DFT results

Compound, Space group, System, Method, Remark, Calculated VBM–CBM gap [eV], experiment
HfTeSe, C2/m, (100) in-plane biaxial strain of +0.75%, r2SCAN+D3(BJ), -, 0.20, -
Cd3PbSe2S2, C2, "[001], [010] shear strain component = +3%", B3LYP, -, 2.60, -
CuScY, I4mm, in the unit cell of YScAg, DFT-PBEsol, -, 0.00, -
TlPF6, R-3m, +0.8% biaxial strain in the (0001) plane, WC, -, 6.15, -
ordered Hg0.75Zn0.25S, R3m, -, DFT-HSE06, -, 0.80, -
Zn2Mg2S3Se, P3m1, -, DD-PBE0, -, 3.36, -
ZnCd5S4Se2, Pmm2, -, DFT-HSE06, -, 1.91, -
ordered Si0.5Ge0.125Sn0.375, Pmm2, (010) in-plane biaxial strain of +0.8%, DFT-HSE06, doubtful, 0.23, -
NaNCO, R3m, -, r2SCAN+rVV10, -, 4.94, -
Ba4Si2Se7S, Pm, -, DFT-PBEsol, -, 2.23, -
W2B, I4/mcm, (110) in-plane biaxial strain of -0.75%, MS2, -, 0.00, "unstrained W2B (I4/mcm): band gap 0 eV (a metal, no gap)"
ordered Ge0.125Si0.875, P3m1, (10-10) in-plane biaxial strain of -1%, OFR2, -, 0.30, -
Pb4BeSSe4, R3m, -, MN15, -, 2.15, -
ZnSr2O2I2, C2/m, -, DD-PBE0, -, 4.89, -
InGa3P3Sb, Pm, -, SCAN0, -, 1.48, -
TaSr2RbO5, Immm, in the unit cell of RbBa2TaO5, GW (G0W0 from HSE06), -, 5.16, -
NiCaSi2, R-3m, -, DFT-HSE06, -, 0.00, -
TiCu2Ag2Te4, I-42m, (001) in-plane biaxial strain of -0.75%, mBEEF, -, 1.16, -
PbRbSbBr6, P312, -, DD-r2SCANH, -, 4.48, -
Cs2Zn2AsP, C2/m, -, GW (G0W0 from r2SCAN), -, 1.19, -
TaIrSn, F-43m, -, GW (G0W0 from PBEsol), -, 1.27, optical gap 2.4 eV (diffuse reflectance)
Hg2Cd3MgTe6, P3m1, +3.6% [1-100] uniaxial strain, TPSSh, -, 0.70, -
NbBaNO2, P4mm, -, DD-RSH-CAM, -, 3.46, "NbBaNO2 (alloy, Pm-3m): band gap 1.8 eV (optical absorption edge)"
Ta2O5, Cmmm, +1% biaxial strain in the (001) plane, DFT-HSE06, -, 3.60, unstrained Ta2O5 (phase not stated): band gap 4.1 eV (approximate value)
Be3MgS2Te2, R3m, -, DFT-PBEsol, -, 0.38, -
CdZnSSe, Cm, "+1% equibiaxial strain in (001), other strain components zero", DFT-HSE06, -, 2.09, "Cd0.5Zn0.5S0.5Se0.5 (wurtzite, P63mc): band gap 2.43 eV (film, 300 K, optical transmission)"
B2CS, I-42d, -, LMBJ, -, 2.38, -
AlGa2InAs4, Pmm2, (100) in-plane biaxial strain of +2.4%, M08-HX, -, 3.31, -
AlAgSc2, P4/mmm, in the unit cell of Sc2CuAl, AM05, -, 0.00, -
SnCa2F8, C2/m, -, DFT (LDA), -, 4.66, -
SnZnAg2, Cmmm, -, revTPSS, -, 0.00, -
Ga4PN2Sb, R3m, -, r2SCAN-L, "doubtful: the cells may differ in a second way, such as a distortion that only some of them made, so their differences needn't come from the stated change", 0.00, -